First-principles data

crystal & symmetry & case & method & remark & result & observed \\
\hline
Ba2HfZrO6 & P4/mmm & - & HSE06@PBE & - & theoretical smallest direct gap 5.391 eV & - \\
LaYAl2O6 & R32 & -2.4% biaxial strain in the (0001) plane & PBE & - & theoretical smallest direct gap 4.493 eV & - \\
Si2GeO6 & C222 & - & PBE+U & - & theoretical smallest direct gap 4.323 eV & - \\
Mn2ZrTiO6 & R3 & - & HSE06 & - & theoretical smallest direct gap 3.509 eV; largest spin moment on one atom 4.545 μB & - \\
Li4PCl & R-3m & - & GW (G0W0 from PBE) & - & theoretical smallest direct gap 1.880 eV & - \\
Ga2TeSe & P3m1 & - & GW (G0W0 from PBE) & - & theoretical smallest direct gap 1.212 eV & GaTe0.5Se0.5 (alloy, monoclinic, C2/m): band gap 1.8 eV (nanostructure, photoluminescence) \\
tin disulfide & I4/m & +1.5% uniaxial strain along [001] & HSE06@PBE & - & theoretical smallest direct gap 1.023 eV & unstrained SnS2 (CdI2 type, P-3m1): smallest direct gap 2.88 eV (single crystal, forbidden direct transitions, optical absorption) \\
Hf2N2ClBr & - & sheet & HSE06 & - & theoretical smallest direct gap 3.589 eV & - \\
GeSiO4 & I-4 & +2.25% biaxial strain in the (001) plane, other dimensions held & HSE06@PBE & - & theoretical smallest direct gap 6.431 eV & - \\
YInAlN3 & I4mm & at 2.5 GPa & PBE0@PBE & - & theoretical smallest direct gap 2.791 eV & - \\
zirconium diselenide & P-3m1 & - & PBE+D3(BJ) & doubtful: the gap is so narrow that the bands may be crossed or inverted & theoretical smallest direct gap 0.938 eV & smallest direct gap 1.61 eV \\
MgZnTe2 & R3m & at 0.5 GPa & PBEsol & - & theoretical smallest direct gap 1.334 eV & - \\
6H-silicon carbide & - & +3% uniaxial strain along [0001], other dimensions held & PBE & - & theoretical smallest direct gap 3.086 eV & unstrained SiC (cubic, F-43m): smallest direct gap 6.0 eV (300 K) \\
Al3InP4 & P-43m & +1% biaxial strain in the (001) plane & PBE+D3 & - & theoretical smallest direct gap 1.709 eV & - \\
alpha-beryllium oxide & - & - & SCAN & - & theoretical smallest direct gap 8.255 eV & band gap 10.6 eV \\
HfSSe & P3m1 & - & GW (G0W0 from PBE) & - & theoretical smallest direct gap 2.390 eV & - \\